With vdW-DF3-opt2, we obtain for Al₂Co₂Ir₂CuHf (P-4m2, no. 115) a density of states within about 0.2 eV of the Fermi level of 0.366 states/eV per atom.
Calculations on R-phase FeBiO₃ with r2SCAN meta-GGA yield a volume of 12 Å³ per atom. Measurements on it find a volume of 12.36 Å³/atom (296 K, diffraction).
With HSE06 hybrid DFT, we obtain for Zn₄HgSeTe₄ (Cm, no. 8) (pressure: 1.5 GPa) a lattice constant a of 22.37 Å, a lattice constant b of 4.293 Å, a lattice constant c of 6.055 Å, a density of 6.235 g/cm³, a mean distance to the nearest neighbour of 2.581 Å and a shortest distance from Se to its first shell of neighbours of 2.468 Å.
Calculations on CdPd₂MgSr (I-4m2, no. 119) with HSE06 hybrid DFT yield a volume of 23 Å³ per atom.